DFT results

iridium nickel silicide IrNiSi2 (space group Pmn2_1, orthorhombic), +2.25% shear deformation between [100] and [001] by r²SCAN => mean nearest-neighbour distance 2.346 angstrom, d_min(Ir–first shell) 2.345 angstrom, longest Ir–neighbour distance in the first coordination sphere 2.929 angstrom
copper zinc oxide CuZnO2 (space group P-4m2, tetragonal) by PBE => cell volume per atom 12 Å³/atom
SnSSe (space group P63mc), +1.6% biaxial strain in the (0001) plane by PBE+D3(BJ) (remark: doubtful) => relative permittivity ε_r (electronic contribution, averaged over directions) 10.86
Al2PAs (space group R3m) by HSE06@PBE => theoretical bandgap 2.1 eV
Mg3HgS2Se2 (space group Cm) by PBE (remark: doubtful) => harmonic mean of the directional hole effective masses 0.762 m_e
HgCdSeTe (space group Pmm2), on the lattice of HgZnSeTe by SevenNet-l3i5 (machine-learned potential) (remark: without LO-TO splitting) => ω_max(Γ) 196 cm-1
Ge2SeCTe5 (space group P3m1, trigonal) by r2SCAN+rVV10 (remark: doubtful) => density of states N(E) averaged over approximately E_F ± 0.2 eV 0.221 states/eV per atom
GeC4Si3 (space group P3m1, trigonal) by PBE => cell volume per atom 11 Å³/atom
Ag3In (space group P-3m1), -2.4% biaxial strain in the (0001) plane by r²SCAN => elastic strain energy 10.79 meV atom⁻¹, mean in-plane stress σ_∥ (positive = tensile) -4.009 GPa
demicheleite-(Br) (bismuth sulfobromide) (space group Pnma, orthorhombic), uniaxial [010] strain of +1.2% by r2SCAN+D3(BJ) => harmonic mean of the directional hole effective masses 1.115 m_e, elastic strain energy 0.602 meV atom⁻¹, uniaxial stress σ (positive in tension) 0.604 GPa
zincblende SiGe (space group F-43m, cubic) by optB88-vdW => cell volume per atom 22 Å³/atom
Pb5C3Ge2 (space group R3m) by PET-OMat-S (machine-learned potential) => ΔE_f 1.0 eV/atom
L12 Cu3Pd by PBEsol => theoretical bandgap 0.0 eV; vs lab value: Cu3Pd (Fm-3m): band gap 0 eV (a metal, no gap)
Si7C9 (space group Pmm2, orthorhombic), pressurized to 2 GPa by LDA => density of states N(E) averaged over approximately E_F ± 0.4 eV 0.062 states/eV per atom
wurtzite CdTe (space group P63mc), started as Cmc21 by r2SCAN+D3(BJ) => relative energy vs. the wurtzite polymorph 0.00 meV atom⁻¹
cobalt nickel silicide CoNi2Si6 (space group Immm, orthorhombic) by SCAN => density of states N(E) averaged over approximately E_F ± 0.2 eV 0.130 states/eV per atom
cadmium magnesium tin oxide CdMg3Sn2O8 (space group Imm2, orthorhombic) by PBEsol (remark: doubtful) => harmonic mean of the directional hole effective masses 2.312 m_e
InGaSSe, free-standing 2D crystal by PBE0@PBE (remark: doubtful) => electron affinity χ 3.7 eV
potassium lanthanum vanadium oxide KLaV2O6 (space group P4/mmm, tetragonal) by r²SCAN => magnetization M 0.2 μ_B/atom
SnGeRhVTe6, free-standing 2D crystal, biaxial strain ε_∥ = +1.2% by r²SCAN (remark: doubtful) => ionization energy 5.2 eV
BiAsS3, free-standing 2D crystal by PBE => mean nearest-neighbour distance 2.438 angstrom, thickness t measured between outermost atomic centres 6.580 angstrom, cell parameter a 3.752 angstrom, lattice parameter b 14.07 angstrom, average nearest-neighbor distance at the 3-coordinate As site 2.377 angstrom
VHfCN (space group P4/mmm), +1% biaxial strain in the (001) plane by PBE (remark: doubtful) => magnetization M 0.1 μ_B/atom
ruthenium aluminide (RuAl) (space group P-6m2, hexagonal) by PBEsol => cell volume per atom 14 Å³/atom; vs lab value: RuAl (Pm-3m): volume 13.39 Å³/atom (diffraction)
HgZn3Se2Te2 (space group Pmm2, orthorhombic), (001) plane strained biaxially by +0.5% by optB88-vdW => theoretical direct band gap 0.374 eV
TiRuIrAl (space group P4mm), -1.5% uniaxial strain along [001] by PET-MAD-S 1.6 (machine-learned potential) => elastic strain energy 3.326 meV atom⁻¹, uniaxial stress σ (positive in tension) -5.377 GPa
ScNi6AsP3 (space group P-6m2, hexagonal), uniaxial [0001] strain of +2.4% by PET-OMAD-S (machine-learned potential) => cell volume per atom 12 Å³/atom
PbTi2SiO8 (space group P3m1, trigonal), pressurized to 3 GPa by LDA => electron effective mass m* 0.75 m_e
AuPdAl4 (space group Cccm) by PBEsol (remark: doubtful: the average over energy may be far from the value at the Fermi level itself, and can even change the other way) => density of states N(E) averaged over approximately E_F ± 0.4 eV 0.383 states/eV per atom
Nb4CN3 (space group P3m1, trigonal), P3m1-ordered, unlike-pair fraction 25% by PET-OMat-S (machine-learned potential) => K_0 282 GPa
Zn4S3Se (space group P3m1, trigonal), biaxially strained by +1.5% in the (0001) plane, cell otherwise fixed by PBEsol => mean nearest-neighbour distance 2.352 angstrom, d_min(Zn–first shell) 2.333 angstrom, longest Zn–neighbour distance in the first coordination sphere 2.455 angstrom
SrAl2ZrO6 (space group I-42m) by HSEsol => theoretical bandgap 4.3 eV
Nb3Se4 (space group P63/m), on the lattice of Nb3Te4 by PBEsol => theoretical bandgap 0.0 eV; vs lab value: unstrained Nb3Se4 (Nb3Te4 type, P63/m): band gap 0 eV (a metal, no gap)